DFT results

With DFT-r2SCAN, we obtain for neutral Nb on the Se site (Nb_Se) (site 2 of 3) in a sheet of Nb₂Mo₃S₇Se₃ (30-atom cell, from the pure elements) an E_form of 3.09 eV.

Experimentally, WTe2 (1T' monolayer, Pmn21) has a band gap of 0.06 eV (monolayer, film, ARPES). With optB88-vdW, we obtain for a two-dimensional crystal of 1T'-WTe₂ (space group P2₁/m) (2 layers) a theoretical band-gap energy of 0.00 eV.

With rev-vdW-DF2, we obtain for Rb₂ZrCl₄Br₂(010) (space group C2/m) (10.9 Å film) a valence band maximum below the vacuum level of 7.06 eV.

With GW (G0W0@r2SCAN), we obtain for Ge₂SeTe (space group Pmc2₁) a theoretical Eg (direct) of 1.089 eV.

With DFT-PBEsol, we obtain for a (001) film of ScVSb (about 13 Å thick (on the ordered crystal's own axes), with Zr for the outermost Sc) a mean nearest-neighbour (NN) spacing of 2.717 Å, a separation of the outermost nuclei along the surface normal of 11.18 Å and a distance from a substituted site to the nearest host atom in the film of 2.840 Å.

With DFT-HSE06, we obtain for a neutral C vacancy defect (Vac_C) in MgY₂ScC (space group P4/mmm) (30-atom cell, from the pure elements) (remark: doubtful: it includes the strain energy of another functional's geometry) an E_form of 1.00 eV.

Calculations on Y₄N₂STeSe (space group Cm) with DFT-HSE06 (remark: doubtful: it includes the strain energy of another functional's geometry) yield an enthalpy of formation of -2.01 eV/atom.

Calculations on an O-on-P substitution (O_P) (next to 1 Nb and 5 Ta) in TaNbP₂ (space group Pc) (1 in 16) with mBEEF yield a theoretical energy gap between occupied and unoccupied states of 0.000 eV.